Simulation summary

Co2 Fe3 Rh1 (space group P4/mmm, No. 123), (110)-oriented surface, 8.1 Å thick film / DFT (PBEsol) / magnetic moment 2.18 μB per atom
TiPdAl (space group P63/mmc), neutral Al vacancy, 36-atom cell, from the pure elements / DFT (r2SCAN) / formation enthalpy 2.17 eV
wolframite-type scandium niobate, (010)-oriented surface, 11.3 Å thick film / DFT (r2SCAN) / calculated VBM–CBM gap 4.08 eV [experiment: bulk ScNbO4 (monoclinic wolframite-type, P2/c): band gap 4.8 eV (powder, UV-vis diffuse reflectance)]
B2 VRu (space group Pm-3m) / PET-OMat-S (machine-learned potential) / V/N 13.6 Å³ per atom [experiment: volume 13.50 Å³/atom (diffraction)]
La1 Pd2 Sc1 (space group P4/mmm, No. 123), (110)-oriented surface, 11.9 Å thick film / DFT (PBEsol) / calculated VBM–CBM gap 0.00 eV
As1 Co2 Fe2 P3 Pd4 (space group Fmm2, No. 42) / DFT (r2SCAN) / bulk modulus B0 183 GPa
As2 In3 P1 (space group Imm2, No. 44), (100)-oriented surface, 4.3 Å thick film / vdW-DF-C09 / ionization potential 5.22 eV
Pd1 Ta8 (space group I4/mmm, No. 139) / DFT (LDA) / calculated VBM–CBM gap 0.00 eV
Al1 B2 Ga1 P4 (space group Cm, No. 8) / BEEF-vdW / hole effective mass (harmonic mean over directions) 0.302 m_0
gallium tantalate (GaTaO4) (space group Pna21, No. 33), (010)-oriented surface, 9.3 Å thick film / HSE12 / electron affinity χ 4.11 eV
ScTi2N2 (space group Immm) / MACE-MPA-0 (machine-learned potential) / formation energy from the elements -1.56 eV/atom
Co3 Fe2 Mn1 (space group Cmmm, No. 65) / MEAM (force field) / V/N 11.4 Å³ per atom
Sr2AlGeAs (space group P-1), Sn substituting for Ge, 1 in 6 / B3LYP / calculated largest spacing between adjacent energy levels near the Fermi level 1.007 eV / calculated HOMO-LUMO energy gap ΔEHL 1.007 eV
Cu1 O1 Se1 Y1 (space group P4/nmm, No. 129), Zn atom occupying a Cu lattice site, on 1 of 8 sublattice sites / r²SCAN+D3(BJ)-ATM / calculated largest spacing between adjacent energy levels near the Fermi level 1.441 eV / calculated HOMO-LUMO energy gap ΔEHL 0.000 eV [experiment: undoped Cu1 O1 Se1 Y1 (P4/nmm): optical gap 2.58 eV (polycrystal, bulk)]
dicalcium silicate (Ca2SiO4) (space group C2/c, No. 15), (010)-oriented surface, 11.0 Å thick film / DFT (LDA) / electron affinity χ 2.85 eV
Hf2 Se7 Ta2 Te1 (space group Pm, No. 6), Bi atom occupying a Se lattice site (site 5 of 7), on 1 of 14 sublattice sites / r²SCAN+D3(BJ) / energy of substitution 2.47 eV
Cd2 Hg2 S1 Se3 (space group P3m1, No. 156) / HSE12+SOC / calculated largest spacing between adjacent energy levels near the Fermi level 0.751 eV / calculated HOMO-LUMO energy gap ΔEHL 0.751 eV
Ag4 La5 Y1 (space group P4/mmm, No. 123) / OFR2 (remark: doubtful: it includes the strain energy of another functional's geometry) / formation energy from the elements -0.18 eV/atom
Al4 Ca3 O10 Sr1 (space group P1, No. 1) / rigid-ion Morse (force field) / elastic-constant Debye temperature TD 580.7 K
Y5Ir2In4 (space group Pbam), neutral In-on-Ir antisite, 44-atom cell / HISS / DOS within ~0.4 eV of EF 0.393 states/eV per atom
C2 Ge13 Sn1 (space group Cm, No. 8), As atom occupying a Ge lattice site (site 1 of 13), on 1 of 39 sublattice sites / hybrid DFT (HSE06) (remark: doubtful: it includes the strain energy of another functional's geometry) / energy of substitution 0.77 eV
Pd2 Pt3 Zn4 (space group P-3m1, No. 164), (10-10)-oriented surface, 11.1 Å thick film / HISS / E_vac − EF 4.80 eV
La3 N3 Ni2 P2 (space group I4/mmm, No. 139), (100)-oriented surface, 7.5 Å thick film / r²SCAN+rVV10 / E_vac − EF 2.87 eV
Zn4SSe3 (space group P3m1) / hybrid DFT (HSE06) / calculated minimum direct band gap 2.447 eV
Ni1 Pd2 Sc1 (space group P4/mmm, No. 123), neutral Ni antisite on the Sc site, 32-atom supercell, referenced to the pure elements / DFT (PBEsol) / formation enthalpy 3.39 eV
Co1 Si1 Ta4 (space group P4/mcc, No. 124), neutral He interstitial, calculated in a cell of 24 atoms / DFT (PBEsol) / DOS within ~0.4 eV of EF 0.721 states/eV per atom
Ca3 O16 S2 Te3 Zr3 (space group P1, No. 1), mid pair / vdW-DF3-opt1 / calculated largest spacing between adjacent energy levels near the Fermi level 1.567 eV / calculated HOMO-LUMO energy gap ΔEHL 1.567 eV
Sn3 Ti5 (space group P63/mcm, No. 193), K atom occupying a Ti lattice site (15-fold site), on 1 of 20 sublattice sites / DFT (LDA) / DOS within ~0.4 eV of EF 0.967 states/eV per atom
Al1 K3 O3 (space group C2/m, No. 12), neutral Al vacancy, calculated in a cell of 28 atoms / DFT (r2SCAN) / mean outward NN displacement Δr around the defect 0.298 Å / displacement d_max of the most displaced host atom 0.393 Å
B2 cobalt monosilicide, Nb atom occupying a Co lattice site, on 1 of 16 sublattice sites / hybrid DFT (HSE06) (remark: doubtful) / energy of substitution 1.44 eV
La2 O4 S1 Sc2 Se1 (space group Amm2, No. 38) / SevenNet-0 (machine-learned potential) (remark: doubtful: the cell and its end members may not have kept one structure) / E_mix (ref. LaScO2Se and LaScO2S, both Cmcm) 2.340 meV atom⁻¹
C5 Si2 Ti1 W2 (space group R3m, No. 160), N atom occupying a C lattice site (site 3 of 5), on 1 of 20 sublattice sites / hybrid DFT (HSE06) / DOS within ~0.4 eV of EF 0.307 states/eV per atom